Calculated properties

Task: estimate the WC result for NbAu2 (space group P6/mmm).
Answer: theoretical band gap 0.00 eV

Task: estimate the r2SCAN result for CoNi5 (space group Cmmm) (on the lattice of CoCu5).
Answer: minimum optical phonon frequency ω_min at the Γ point (imaginary modes negative) 157.0 1/cm

Task: estimate the PBEsol result for Ga4N3As (space group P3m1).
Answer: atomic volume 13.7 A^3/atom

Q: What does LDA give for ordered Mg1.5Zn0.5OS (space group Pmm2)?
A: The mean high-frequency relative permittivity is 5.529 and the n_∞ (orientational average) is 2.351.

Q: What does PBEsol give for La2TiTe (space group R-3m) (remark: not the ground state)?
A: The net magnetic moment μ is 0.49 μ_B/atom.

Q: What does HSE06 give for Hf2RuN3 (space group Immm) (on the lattice of Hf2NbN3)?
A: The DOS near E_F (about ±0.2 eV) is 0.191 states/eV per atom.

Q: What does PBEsol give for Ga3Al3P4Bi2 (space group Pmm2) (remark: without LO-TO splitting)?
A: The ω_max(Γ) is 429 1/cm.

Q: What does PBEsol give for MnHfCl6 (space group R-3) (remark: doubtful)?
A: The electron effective mass is 1.25 m_e.

Task: estimate the HSE06 result for BaSr2ZrSn2O9 (space group P3m1).
Answer: atomic volume 13.8 A^3/atom

Task: estimate the r2SCAN+D3(BJ) result for HfS2BrCl (space group P1).
Answer: atomic volume 24.9 A^3/atom

Task: estimate the GFN1-xTB (tight binding) result for NbS2 (space group P63/mmc) (remark: doubtful: it relaxed to a cell whose proportions differ from the given one's by over 8%).
Answer: atomic volume 15.4 A^3/atom

Task: estimate the SCAN+rVV10 result for AlNbO4 (space group Cmmm) (-1.5% uniaxial strain along [100]).
Answer: ΔE vs. the undeformed cell 4.786 meV per atom and uniaxial normal stress (compression negative) -9.644 GPa

Task: estimate the AM05 result for TiCoGe2Si2 (space group R3m).
Answer: atomic volume 15.1 A^3/atom

Q: What does PET-MAD-S 1.6 (machine-learned potential) give for YScAg2 (space group P4/mmm)?
A: The E_form is -0.30 eV atom⁻¹.

Task: estimate the LDA (VWN) result for ZrTiSi (space group I4/mmm).
Answer: DOS near E_F (about ±0.2 eV) 0.929 states/eV per atom

Task: estimate the PBEsol result for ZrTa7 (space group P4/mmm).
Answer: atomic volume 18.1 A^3/atom

Task: estimate the r2SCAN+D3(BJ)-ATM result for LaBi2O4Br (space group P4/mmm) (-0.8% uniaxial strain along [100]).
Answer: minimum optical phonon frequency ω_min at the Γ point (imaginary modes negative) 54.02 1/cm, mean high-frequency relative permittivity 5.498 and n_∞ (orientational average) 2.345

Task: estimate the PET-OMat-S (machine-learned potential) result for InAl3BSb5 (space group R3m) (remark: without LO-TO splitting).
Answer: ω_max(Γ) 519 1/cm

Q: What does MACE-MPA-0 (machine-learned potential) give for Hf2S (space group P63/mmc) (+2.4% biaxial strain in the (10-10) plane)?
A: The ΔE vs. the undeformed cell is 17.66 meV per atom and the average in-plane stress (σ_xx + σ_yy)/2 (tensile > 0) is 5.942 GPa.

Task: estimate the r2SCAN result for MoCoRh5Pb (space group Pmmm) (remark: without LO-TO splitting).
Answer: ω_max(Γ) 242 1/cm

Q: What does PBEsol give for ordered ScZr0.5Ti0.5Cu4 (space group I4/mmm) (on the lattice of Sc2ZrTiAg8)?
A: The net magnetic moment μ is 0.07 μ_B/atom.

Task: estimate the r2SCAN result for ScAlIn (space group F-43m).
Answer: atomic volume 22.9 A^3/atom

Q: What does HSE06 give for MgTa2O6 (space group P42/mnm) (+3% biaxial strain in the (001) plane, other dimensions held)?
A: The theoretical band gap is 4.24 eV.
Measurements on MgTa2O6 (P42/mnm) find an optical gap of 4.28 eV (at an unstated temperature, from the absorption edge in transmission, on a single crystal).

Task: estimate the MACE-MPA-0 (machine-learned potential) result for HfGaAl2 (space group Fmmm).
Answer: atomic volume 16.9 A^3/atom

Task: estimate the SG4 result for CdSb2 (space group I4122) (+1.5% biaxial strain in the (110) plane).
Answer: theoretical band gap 0.00 eV

Task: estimate the r2SCAN result for ordered MgTe0.5S0.25Se0.25 (space group Pmm2).
Answer: D_calc 3.341 g/cm³, mean NN distance 2.589 Å, lattice parameter a 4.346 Å, b-axis length 8.703 Å, unit-cell edge length c 6.089 Å and average distance between S and its 4 nearest neighbours 2.508 Å

Q: What does PET-MAD-S 1.6 (machine-learned potential) give for orthorhombic LaInO3 (space group Pnma) (-1.5% uniaxial strain along [100])?
A: The ΔE vs. the undeformed cell is 1.516 meV per atom and the uniaxial normal stress (compression negative) is -2.268 GPa.

Q: What does RS-DDH give for ordered InSeBr0.5I0.5 (space group Cm)?
A: The theoretical E_g (direct) is 2.832 eV.

Task: estimate the PET-OMAD-S+D3(BJ) (machine-learned potential) result for stannite Cu2CdSiTe4 (space group I-42m).
Answer: E_form -0.03 eV atom⁻¹

Task: estimate the r2SCAN result for ordered Cd0.25Zn0.75S (space group R3m) (at 1.5 GPa).
Answer: atomic volume 20.5 A^3/atom

Task: estimate the HSE03 result for NbIrRhPt (space group Pmmm).
Answer: atomic volume 14.8 A^3/atom

Q: What does MACE-MPA-0 (machine-learned potential) give for rhombohedral BaTiO3 (-1.6% biaxial strain in the (11-20) plane)?
A: The ΔE vs. the undeformed cell is 5.387 meV per atom and the average in-plane stress (σ_xx + σ_yy)/2 (tensile > 0) is -4.195 GPa.